Calculated properties

- LaY2Se3 (space group P-3m1, no. 164): r2SCAN+rVV10 electric field gradient Vzz at La -2.33 ×10²¹ V/m², EFG asymmetry parameter η at the La site 0.00, absolute value of eQV_zz/h at the lanthanum nucleus 11.6 MHz, highest-frequency La NQR line 2.49 MHz, electric field gradient Vzz at Y 0.17 ×10²¹ V/m², EFG asymmetry parameter η at the Y site 0.00
- La6P2TeS3 (space group C2/m, no. 12): r2SCAN+rVV10 first-neighbor distance r(La–S) 2.89 Å, first-neighbor distance r(La–P) 2.97 Å, first-neighbor distance r(La–Te) 3.16 Å
- BN (space group P63/mmc): r2SCAN+rVV10 shifted to the HSE06 gap long-wavelength index of refraction 1.88, high-frequency dielectric constant 3.54, RI at 589 nm 1.92, zero-frequency electronic birefringence Δn(0) 0.403, 589 nm birefringence 0.438, Abbe value 34 [measured: refractive index = 1.8 (hexagonal (graphite-like), 300 K, infrared), electronic permittivity = 4.95 (hexagonal (hBN), in the basal plane, optical measurements), size of the birefringence = 0.9 (hexagonal layered (hBN), single crystal, at 250 nm, optically negative, imaging spectroscopic ellipsometry)]
- CrO (space group Cccm): r2SCAN+U average volume per atom 11.8 Å^3/atom
- AlCr5S8 (space group F-43m, no. 216): r2SCAN meta-GGA mean net atomic charge of Al from Bader analysis 2.33 e, mean net atomic charge of Cr from Bader analysis 1.34 e, mean net atomic charge of S from Bader analysis -1.13 e
- K6OS2 (space group P21/c): r2SCAN+rVV10 average atomic basin volume of potassium from Bader analysis 24.0 Å^3, average atomic basin volume of oxygen from Bader analysis 19.8 Å^3, average atomic basin volume of sulfur from Bader analysis 47.5 Å^3
- La3MgCu2 (space group P4/mmm): r2SCAN meta-GGA E_f -0.11 eV/atom
- Ca2MnAs2 (space group Ibam, no. 72): r2SCAN meta-GGA occupation n_3d per Mn atom 5.6, centroid of the occupied Mn 3d PDOS (E_VBM = 0) -2.76 eV, occupation n_4s per As atom 1.8, centroid of the occupied As 4s PDOS (E_VBM = 0) -10.14 eV, occupation n_4p per As atom 4.8, centroid of the occupied As 4p PDOS (E_VBM = 0) -1.95 eV